Compound & Symmetry & Method & Volume [Å³ per atom] & lab value \\
\hline
triclinic C$_{20}$H$_{13}$Br$_2$N & P-1 & r²SCAN+D3(BJ) & 12 & - \\
trigonal Li$_2$MoF$_6$ (lithium hexafluoromolybdate(IV)) & P312 & PET-OMat-S (machine-learned potential) & 12 & Li2MoF6 (P42/mnm): volume 11.21 Å³/atom (diffraction) \\
C16H11BrO & P21/c & r²SCAN+D3(BJ)-ATM & 10 & volume 10.64 Å³/atom (153 K, diffraction) \\
monoclinic Sr$_2$ZrPbO$_6$ & P2$_1$/c & PBEsol & 14 & - \\